First-principles data

At the GGA-PBEsol level, Ta₂GaAlO₈ (Cm, no. 8) shows a calculated smallest direct gap of 4.365 eV.

According to r²SCAN, InGa2Al4N7 (R3m) has a formation energy of -1.10 eV/atom.

According to GGA-PBEsol, Zn₃Fe₂Ce (P6/mmm, no. 191) (remark: doubtful) has a lattice constant a of 4.985 Å, a lattice constant c of 4.244 Å, a density of 8.145 g/cm³ and a mean distance to the nearest neighbour of 2.580 Å.

At the PET-OMat-S (machine-learned potential) level, Al₅Ag (P4/mmm, no. 123) shows a formation energy of -0.01 eV/atom.

At the GGA-PBEsol level, In4Pd6SnPb (C2/m) shows a density of states within about 0.4 eV of the Fermi level of 0.319 states/eV per atom.

In the lab, unstrained MnN (I4/mmm) shows a = 2.994, c = 4.175 Å (synchrotron powder X-ray diffraction). According to GGA-PBEsol, MnN (manganese mononitride) (I4/mmm, no. 139) (-1% (001) biaxial strain) has a lattice constant a of 2.875 Å, a lattice constant c of 4.063 Å, a density of 6.819 g/cm³, a mean distance to the nearest neighbour of 2.032 Å, a shortest distance from N to its first shell of neighbours of 2.032 Å and a longest distance from N to its first shell of neighbours of 2.033 Å.

According to GFN1-xTB (tight binding), Pt₇Ti (I4/mmm, no. 139) (+0.5% (001) biaxial strain) has a volume of 16.9 Å³/atom.

According to DSH, AsS₂ (C2/m, no. 12) (-1% uniaxial deformation along [010]) has a calculated band gap of 1.62 eV.

At the vdW-DF-cx level, C₆N₆O₃ (P2₁, no. 4) shows a calculated band gap of 2.60 eV.

According to rev-vdW-DF2, CSe₂ (carbon diselenide) (P4₂/mnm, no. 136) (+0.75% shear deformation between [110] and [001]) (remark: doubtful) has a hole mass (harmonic mean over directions) of 0.945 m_e.

At the vdW-DF-cx level, PdAg2Sn4 (C2/m) shows a calculated band gap of 0.00 eV.

At the PET-OMat-S (machine-learned potential) level, CrPt3 (Pmmn) (remark: not the ground state) shows a lowest optical phonon at the zone centre (negative if imaginary) of 64.92 cm⁻¹.

At the GGA-PBEsol level, ordered LuTe₀.₅S₀.₅ (P6₃/mmc, no. 194) (remark: without LO-TO splitting) shows a highest zone-center phonon of 326 cm-1.

According to TM, MnSi₂ (manganese disilicide) (P4/mmm, no. 123) has a calculated band gap of 0.00 eV.

At the MACE-MPA-0 (machine-learned potential) level, Ta₂NdNaO₆ (Fm-3m, no. 225) shows a bulk modulus of 204 GPa.

According to r²SCAN, Pt₂Ta₃ZrGe₄ (P1, no. 1) has a density of states within about 0.4 eV of the Fermi level of 0.349 states/eV per atom.

According to r²SCAN+rVV10, AgCrP₂S₆ (silver chromium thiophosphate) (P2/c, no. 13) (+2.4% axial strain along [001] at fixed cross-section) (remark: not the ground state) has a mean distance to the nearest neighbour of 2.127 Å, a shortest distance from Cr to its first shell of neighbours of 2.432 Å and a longest distance from Cr to its first shell of neighbours of 2.470 Å.

At the GGA-PBEsol level, Na₃TeF (Pm-3m, no. 221) (+0.5% (001) biaxial strain) shows an electron effective mass of 0.23 m_e.

According to vdW-DF, InGa4AlAs6 (Pmm2) has a calculated band gap of 0.57 eV.

According to r²SCAN, Zn₄Sr₂GeSi₃ (P-4m2, no. 115) has a calculated band gap of 0.00 eV.

According to PET-OMAD-S (machine-learned potential), GeSi4C2 (R3m) (+0.5% biaxial strain in the (0001) plane) has an energy relative to the unstrained cell of 0.517 meV/atom and a mean in-plane stress, positive in tension of 1.111 GPa.

According to r²SCAN, WCuPb₂O₆ (Fm-3m, no. 225) (constrained to the Pb₂MnWO₆ lattice) has a mean distance to the nearest neighbour of 2.140 Å and a mean distance from the Cu site to its 6 nearest neighbours of 2.109 Å.

At the r²SCAN level, SrN₆ (P2₁/m, no. 11) (+1.5% axial strain along [100] at fixed cross-section) shows an onset of strong absorption (10 per μm) of 4.752 eV, a reflectance at 589 nm of 11.55 %, a refractive index at 589 nm of 2.029, an extinction coefficient at 589 nm of 0.000, a refractive index at 193 nm of 1.026 and an extinction coefficient at 193 nm of 2.526.

According to GGA-PBEsol, Bi₂STeH₂ (P-3m1, no. 164) has a volume of 18.6 Å³/atom.

According to rVV10, C₁₄H₁₈Au₂Cl₄N₂ (C2/m, no. 12) has a hole mass (harmonic mean over directions) of 1.259 m_e.

At the GGA-PBEsol level, Y₂Zr₂O₇ (yttrium zirconate) (C2/m, no. 12) shows a calculated smallest direct gap of 4.446 eV.

According to BLYP, Al₂Au₅Ca₂ (P4/mmm, no. 123) ((100) plane strained biaxially by +1%, remaining dimensions unchanged) (remark: doubtful) has a density of states within about 0.2 eV of the Fermi level of 0.489 states/eV per atom.

At the r²SCAN level, VZnGa (P63/mmc) (at 1.5 GPa) (remark: doubtful) shows an orbital moment of the most magnetic element of -0.023 μB.

According to BEEF-vdW, BiPd₄InSb₂ (P1, no. 1) (remark: doubtful: it includes the strain energy of another functional's geometry) has a formation energy of -0.36 eV/atom.

Experiment gives unstrained Bi2O3 (β, tetragonal, P-421c) a band gap of 2.58 eV. At the GW (G0W0 from HSE06) level, α-bismuth(III) oxide (-1% uniaxial deformation along [100]) shows a calculated smallest direct gap of 3.848 eV.

According to PBEsol+D3(BJ), CH₂ClI (Pna2₁, no. 33) (pressurized to 2 GPa) has a hole mass (harmonic mean over directions) of 1.751 m_e.

According to r²SCAN+rVV10, ZnSn₃O₄ (Amm2, no. 38) has a calculated smallest direct gap of 2.275 eV.